{"compound": "AlCuLi", "space_group": "P3m1, #156", "method": "r²SCAN, quasi-harmonic to first order", "mean linear thermal expansion at 300 K by r2SCAN [10⁻⁶/K]": 19.0, "mean Grüneisen parameter at 300 K by r2SCAN": 1.61, "thermal pressure coefficient at 300 K by r2SCAN [MPa/K]": 4.42}
{"compound": "Ga₂SiS₂", "space_group": "P-3m1, #164", "method": "r²SCAN+D4, quasi-harmonic to first order", "mean linear thermal expansion at 300 K by r2SCAN [10⁻⁶/K]": 7.9, "mean linear thermal expansion from 300 to 1000 K by r2SCAN [10⁻⁶/K]": 8.8, "mean Grüneisen parameter at 300 K by r2SCAN": 0.41, "thermal pressure coefficient at 300 K by r2SCAN [MPa/K]": 0.69, "thermal expansion along a at 300 K by r2SCAN [10⁻⁶/K]": 6.4, "thermal expansion along b at 300 K by r2SCAN [10⁻⁶/K]": 6.4}
{"compound": "CuV₂O₆ (copper(II) metavanadate)", "space_group": "P2₁/c, #14", "method": "r²SCAN, quasi-harmonic to first order", "mean linear thermal expansion at 300 K by r2SCAN [10⁻⁶/K]": 8.2, "mean linear thermal expansion from 300 to 1000 K by r2SCAN [10⁻⁶/K]": 9.4, "mean Grüneisen parameter at 300 K by r2SCAN": 0.21, "thermal pressure coefficient at 300 K by r2SCAN [MPa/K]": 0.50}
{"compound": "WLi₄O₅", "space_group": "P-1, #2", "method": "r²SCAN, quasi-harmonic to first order", "mean linear thermal expansion at 300 K by r2SCAN [10⁻⁶/K]": 25.8, "mean Grüneisen parameter at 300 K by r2SCAN": 1.86, "thermal pressure coefficient at 300 K by r2SCAN [MPa/K]": 6.40}
{"compound": "anatase-type ZrO2", "space_group": "I41/amd", "experiment": "ZrO2 (phase not stated): linear thermal expansion coefficient 7.5 10⁻⁶/K (ceramic, stabilised)", "method": "r²SCAN, quasi-harmonic to first order", "mean linear thermal expansion at 300 K by r2SCAN [10⁻⁶/K]": 1.8, "mean linear thermal expansion from 300 to 1000 K by r2SCAN [10⁻⁶/K]": 2.9, "mean Grüneisen parameter at 300 K by r2SCAN": 0.46, "thermal pressure coefficient at 300 K by r2SCAN [MPa/K]": 1.00}
{"compound": "orthorhombic perovskite strontium hafnium oxide", "space_group": "Pnma, #62", "experiment": "linear thermal expansion coefficient 11.3 10⁻⁶/K (mean coefficient, undoped, dilatometry and HT-XRD)", "method": "r²SCAN, quasi-harmonic to first order", "mean linear thermal expansion at 300 K by r2SCAN [10⁻⁶/K]": 7.8, "mean linear thermal expansion from 300 to 1000 K by r2SCAN [10⁻⁶/K]": 8.8, "mean Grüneisen parameter at 300 K by r2SCAN": 1.55, "thermal pressure coefficient at 300 K by r2SCAN [MPa/K]": 3.83}
{"compound": "Y₂Ba₃O₆", "space_group": "R-3c, #167", "method": "r²SCAN, quasi-harmonic to first order", "mean linear thermal expansion at 300 K by r2SCAN [10⁻⁶/K]": 13.7, "mean linear thermal expansion from 300 to 1000 K by r2SCAN [10⁻⁶/K]": 14.5, "mean Grüneisen parameter at 300 K by r2SCAN": 1.57, "thermal pressure coefficient at 300 K by r2SCAN [MPa/K]": 3.17, "thermal expansion along a at 300 K by r2SCAN [10⁻⁶/K]": 16.0, "thermal expansion along b at 300 K by r2SCAN [10⁻⁶/K]": 16.0}
{"compound": "AlCoBeO₄", "space_group": "P4₁22, #91", "method": "r²SCAN, quasi-harmonic to first order", "mean linear thermal expansion at 300 K by r2SCAN [10⁻⁶/K]": 5.5, "mean linear thermal expansion from 300 to 1000 K by r2SCAN [10⁻⁶/K]": 7.9, "mean Grüneisen parameter at 300 K by r2SCAN": 1.20, "thermal pressure coefficient at 300 K by r2SCAN [MPa/K]": 3.78}
{"compound": "LiNbO3-type ZnPbO₃", "method": "r²SCAN, quasi-harmonic to first order", "mean linear thermal expansion at 300 K by r2SCAN [10⁻⁶/K]": 9.8, "mean linear thermal expansion from 300 to 1000 K by r2SCAN [10⁻⁶/K]": 11.2, "mean Grüneisen parameter at 300 K by r2SCAN": 1.51, "thermal pressure coefficient at 300 K by r2SCAN [MPa/K]": 4.20}
{"compound": "rock salt niobium(IV) carbide", "experiment": "linear thermal expansion coefficient 7.21 10⁻⁶/K (as a mean over that range, from 296 to 1,273 K, by optical dilatometry, on a dense, pure sample)", "method": "r²SCAN, quasi-harmonic to first order", "mean linear thermal expansion at 300 K by r2SCAN [10⁻⁶/K]": 6.7, "mean linear thermal expansion from 300 to 1000 K by r2SCAN [10⁻⁶/K]": 7.9, "mean Grüneisen parameter at 300 K by r2SCAN": 2.21, "thermal pressure coefficient at 300 K by r2SCAN [MPa/K]": 6.16}
{"compound": "ScCsTe₂", "space_group": "R-3m, #166", "method": "r²SCAN+rVV10, quasi-harmonic to first order", "mean linear thermal expansion at 300 K by r2SCAN [10⁻⁶/K]": 15.1, "mean linear thermal expansion from 300 to 1000 K by r2SCAN [10⁻⁶/K]": 15.4, "mean Grüneisen parameter at 300 K by r2SCAN": 1.32, "thermal pressure coefficient at 300 K by r2SCAN [MPa/K]": 1.50}
{"compound": "Zr₂Sc₄YCsN₈", "space_group": "R-3m, #166", "method": "r²SCAN, quasi-harmonic to first order", "mean linear thermal expansion at 300 K by r2SCAN [10⁻⁶/K]": 11.0, "mean linear thermal expansion from 300 to 1000 K by r2SCAN [10⁻⁶/K]": 12.1, "mean Grüneisen parameter at 300 K by r2SCAN": 2.18, "thermal pressure coefficient at 300 K by r2SCAN [MPa/K]": 5.33}